PET-OMat, harmonic, on a structure that the potential relaxed and DFT didn't gives Sc3CrO6 (space group R-3) (remark: without LO-TO splitting) a highest phonon wavenumber at q = 0 (without LO–TO splitting) of 665 cm-1. rVV10 gives zincblende ZnS (remark: without LO-TO splitting) a highest phonon wavenumber at q = 0 (without LO–TO splitting) of 259 cm-1. Experiment gives it a highest zone-centre phonon of 278 cm⁻¹ (at 16 K, by Raman scattering). HSE06+D3 gives Li2GeO3 (space group Cmc21) (remark: without LO-TO splitting) a highest phonon wavenumber at q = 0 (without LO–TO splitting) of 836 cm-1. PBEsol, harmonic, on the crystal relaxed again in that gives rutile MnF2 (remark: without LO-TO splitting) a highest phonon wavenumber at q = 0 (without LO–TO splitting) of 452 cm-1. Measurements on it find a highest zone-centre phonon of 476 cm⁻¹ (rutile, single crystal, 298 K, B2g, highest Raman-active mode; infrared modes not listed, Raman scattering). optB88-vdW gives rocksalt TiN (space group Fm-3m) (remark: without LO-TO splitting) a highest phonon wavenumber at q = 0 (without LO–TO splitting) of 515 cm-1. r²SCAN+D4 gives AgGaTe2 (space group I-42d) (remark: without LO-TO splitting) a highest phonon wavenumber at q = 0 (without LO–TO splitting) of 204 cm-1. PBE0 predicts that Ag2WO4 (space group Pnn2) (remark: without LO-TO splitting) has a highest phonon wavenumber at q = 0 (without LO–TO splitting) of 925 cm-1. In experiments on Ag2WO4 (Fd-3m), the highest zone-centre phonon is 912 cm⁻¹ (powder, micro-Raman). LAK predicts that PtSe2 (space group P-3m1) (remark: without LO-TO splitting) has a highest phonon wavenumber at q = 0 (without LO–TO splitting) of 219 cm-1. PBE+D3 gives TbMnO3 (space group Pnma) (remark: without LO-TO splitting) a highest phonon wavenumber at q = 0 (without LO–TO splitting) of 627 cm-1. When TbMnO3 (Pnma) is measured, the highest zone-centre phonon is 612.2 cm⁻¹ (powder, polarized micro-Raman at room temperature). PBE0 gives fluorite-type SrCl2 (remark: without LO-TO splitting) a highest phonon wavenumber at q = 0 (without LO–TO splitting) of 177 cm-1. PBE+U gives cubic Co3O4 (remark: without LO-TO splitting) a highest phonon wavenumber at q = 0 (without LO–TO splitting) of 675 cm-1. Experimentally, it has a highest zone-centre phonon of 691 cm⁻¹ (spinel, 312 K, A1g, Raman-active modes only). LAK gives CsCl-type CsBr (remark: without LO-TO splitting) a highest phonon wavenumber at q = 0 (without LO–TO splitting) of 76 cm-1. As measured, it has a highest zone-centre phonon of 76.39 cm⁻¹ (measured phonon dispersion). GGA-PBEsol gives TmPO4 (space group I41/amd) (remark: without LO-TO splitting) a highest phonon wavenumber at q = 0 (without LO–TO splitting) of 1048 cm-1. Experiment gives it a highest zone-centre phonon of 1061 cm⁻¹ (295 K, micro-Raman). PBE+U gives LiNiPO4 (space group Pnma) (remark: without LO-TO splitting) a highest phonon wavenumber at q = 0 (without LO–TO splitting) of 1092 cm-1. HSEsol predicts that cubic InAs (space group F-43m) (remark: without LO-TO splitting) has a highest phonon wavenumber at q = 0 (without LO–TO splitting) of 219 cm-1. In the lab, it shows a highest zone-centre phonon of 215 cm⁻¹ (polycrystal, far-infrared reflectivity). revPBE predicts that tetragonal spinel Mn3O4 (remark: without LO-TO splitting) has a highest phonon wavenumber at q = 0 (without LO–TO splitting) of 575 cm-1. Experiment gives Mn3O4 (I41/amd) a highest zone-centre phonon of 660 cm⁻¹ (tetragonal spinel, single crystal, 300 K, Raman scattering).